{"compound": "orthorhombic HfZr3Ge2", "space_group": "Fmm2", "method": "DFT-r2SCAN", "ω_p [eV]": 3.63, "v_F,rms [×10⁵ m/s]": 4.71, "bulk resistivity × electron mean free path [×10⁻¹⁶ Ω m²]": 19.1, "minimum plasma frequency [eV]": 2.78, "maximum plasma energy ħω_p [eV]": 4.88, "best-axis ρλ [×10⁻¹⁶ Ω m²]": 11.3}
{"compound": "orthorhombic K2MnS2", "space_group": "Ibam", "lab value": "ordered moment 2.279 μB (orthorhombic K2MnS2 type, single crystal, for Mn, 4 K, single-crystal neutron diffraction)", "method": "r2SCAN+rVV10", "largest sphere-integrated spin magnetic moment [Bohr magnetons]": 4.03}
{"compound": "Rb2LiCrCl6", "space_group": "P-3m1", "method": "r2SCAN+U+rVV10", "m_h* (ab plane) [m₀]": 6.5, "hole mass parallel to the c-axis [m₀]": 6.2}
{"compound": "trigonal Hf3TiAs4", "space_group": "P3m1", "method": "DFT-r2SCAN", "Hf 5d electron count per atom (filled states)": 3.1, "Ti 3d electron count per atom (filled states)": 2.9, "Ti 3d-band center vs. E_F (occupied states) [eV]": -2.47, "As 4s electron count per atom (filled states)": 1.5, "As 4s-band center vs. E_F (occupied states) [eV]": -12.04, "As 4p electron count per atom (filled states)": 3.8}
{"compound": "monoclinic K(F2)2(HF2)", "space_group": "C2/m", "method": "r2SCAN + SOC", "spin splitting of the valence band [meV]": 0.00, "valence-band linear Rashba/Dresselhaus spin-splitting coefficient [eV Å]": 0.00, "conduction band spin-splitting energy [meV]": 0.00, "conduction-band spin-splitting constant α [eV Å]": 0.00}
{"compound": "tetragonal La2Pt4Zn3Ga", "space_group": "P-4m2", "method": "DFT-r2SCAN", "imaginary part of the dielectric constant due to interband transitions at 3 eV": 10, "imaginary part of the dielectric constant due to interband transitions at 5 eV": 6.2}
{"compound": "monoclinic CsMo2O2(PO4)(P2O7)", "space_group": "P2/c", "method": "r2SCAN+U", "shortest P–O distance [Å]": 1.51, "shortest Mo–O distance [Å]": 1.68, "shortest Cs–O distance [Å]": 3.22}
{"compound": "tetragonal Pd4CuIn3", "space_group": "P4/mmm", "method": "DFT-r2SCAN", "mean Bader effective charge Q_B of Pd [e]": -0.53, "mean Bader effective charge Q_B of Cu [e]": 0.18, "mean Bader effective charge Q_B of In [e]": 0.65}
{"compound": "tetragonal Ca3Ag2In", "space_group": "P4/mmm", "method": "DFT-r2SCAN", "(ρλ)_max (worst transport axis) [×10⁻¹⁶ Ω m²]": 22.9}
{"compound": "rhombohedral GdBe3As3", "space_group": "R-3", "method": "DFT-r2SCAN", "E_hull [meV per atom]": 0.0, "E_coh [eV per atom]": 4.07, "crystal density [g/cc]": 5.35}
{"compound": "hexagonal ZrPtAl", "space_group": "P-62c", "method": "DFT-r2SCAN", "absolute value of the nuclear quadrupole coupling constant of aluminum [MHz]": 2.97, "highest nuclear quadrupole resonance frequency of aluminum [MHz]": 0.844}
{"compound": "monoclinic K3Ta2BS11", "space_group": "Cc", "method": "r2SCAN+rVV10", "E_hull [meV per atom]": 7, "E_coh [eV per atom]": 4.53, "crystal density [g/cc]": 3.41, "heat of formation with spin-orbit effects included [eV per atom]": -1.023}
{"compound": "Ho2RhIn8", "space_group": "P4/mmm", "method": "DFT-r2SCAN", "Ho 5d electron count per atom (filled states)": 2.4, "Ho 5d-band center vs. E_F (occupied states) [eV]": -2.42, "Rh 4d electron count per atom (filled states)": 8.5, "Rh 4d-band center vs. E_F (occupied states) [eV]": -2.59, "In 5s electron count per atom (filled states)": 1.1, "In 5s-band center vs. E_F (occupied states) [eV]": -5.85}
{"compound": "hexagonal Ti4NiGaN2", "space_group": "P-6m2", "method": "DFT-r2SCAN", "volume [Å^3/atom]": 12.3}
{"compound": "tetragonal Y2ScZn2", "space_group": "P4/mbm", "method": "DFT-r2SCAN", "Y 4d electron count per atom (filled states)": 2.5, "Y 4d-band center vs. E_F (occupied states) [eV]": -1.33, "Sc 3d electron count per atom (filled states)": 1.7, "Sc 3d-band center vs. E_F (occupied states) [eV]": -0.80, "Zn 3d electron count per atom (filled states)": 9.9, "Zn 3d-band center vs. E_F (occupied states) [eV]": -7.09}
{"compound": "tetragonal HfRhAuZn", "space_group": "I-4m2", "method": "DFT-r2SCAN", "real part ε_1 of the complex permittivity for 633 nm light": 6.8, "imaginary dielectric function ε_2(633 nm)": 27}
{"compound": "gamma-cadmium dihydroxide", "method": "r2SCAN shifted to the HSE06 gap", "E_onset (direct absorption, α = 1/μm) [eV]": 4.19, "computed E_onset − E_g [eV]": 0.76, "E_onset (direct absorption, α = 10/μm) [eV]": 4.97, "optical absorption coefficient for vertical transitions at a wavelength of 589 nm [per μm]": 0.00, "ideal solar conversion efficiency of a 0.5 micron thick PV cell without phonon-assisted absorption [%]": 0.2}
{"compound": "tetragonal Ba4AsSe3", "space_group": "I4/mmm", "method": "r2SCAN+rVV10", "shortest Ba–Se distance [Å]": 3.28, "shortest Ba–As distance [Å]": 3.30}
{"compound": "rhombohedral Ca3Ag8In", "space_group": "R3m", "method": "DFT-r2SCAN", "Ag 4d electron count per atom (filled states)": 9.9, "Ag 4d-band center vs. E_F (occupied states) [eV]": -4.99, "In 5s electron count per atom (filled states)": 1.6, "In 5s-band center vs. E_F (occupied states) [eV]": -5.18, "In 5p electron count per atom (filled states)": 3.0, "In 5p-band center vs. E_F (occupied states) [eV]": -2.08}
{"compound": "Y2Au3Zn4Al", "space_group": "P-4m2", "method": "DFT-r2SCAN", "G-modulus [GPa]": 22.2, "Young modulus [GPa]": 62.2, "Poisson coefficient": 0.40, "crystal density [g/cc]": 9.31, "bulk modulus of elasticity [GPa]": 99.3, "universal anisotropy index A^U": 3.8}
{"compound": "orthorhombic Sr3RhSn2", "space_group": "Pnma", "method": "DFT-r2SCAN", "electronic density of states N(E_F) with SO coupling [per eV per atom]": 0.54}
{"compound": "La2CuTiO6", "space_group": "P21/c", "method": "DFT-r2SCAN", "linear pressure coefficient of E_g [meV/GPa]": -12.7, "computed dE_g/d ln V [eV]": 1.91, "computed hydrostatic deformation potential of the lowest direct gap (dE/d ln V) [eV]": 1.83, "volume scaling exponent of the magnetic moment": 0.05, "bulk modulus of elasticity [GPa]": 151}
{"compound": "rhombohedral YRh4In3", "space_group": "R-3m", "method": "DFT-r2SCAN", "bulk modulus K [GPa]": 154}
{"compound": "tetragonal Mg3HfZn4", "space_group": "I4/mmm", "method": "DFT-r2SCAN", "volume [Å^3/atom]": 17.3}